With DFT (r2SCAN), we obtain for K3NbO8 in I-42m, no. 121 (+3.6% biaxial strain in the (100) plane) a lattice constant c of 8.025 Å, a density of 2.959 g/cm³, a mean distance to the nearest neighbour of 1.845 Å, a shortest distance from Nb to its first shell of neighbours of 2.010 Å, a longest distance from Nb to its first shell of neighbours of 2.063 Å and a strain normal to the (100) plane of -1.691 %. In experiments on unstrained K3NbO8 (I-42m), c = 7.872 Å (powder X-ray diffraction). With DFT (PBE), we obtain for tetragonal Zn3P2 (+1.6% uniaxial strain along [100]) a lattice constant c of 11.33 Å, a density of 4.528 g/cm³, a mean distance to the nearest neighbour of 2.370 Å, a shortest distance from Zn to its first shell of neighbours of 2.334 Å, a longest distance from Zn to its first shell of neighbours of 2.626 Å and a mean transverse strain of -0.406 %. When unstrained Zn3P2 (P42/nmc) is measured, the density is 4.55 g/cm³ (288 to 298 K). When unstrained Zn3P2 (tetragonal, P42/nmc) is measured, a = 8.113, c = 11.473 Å.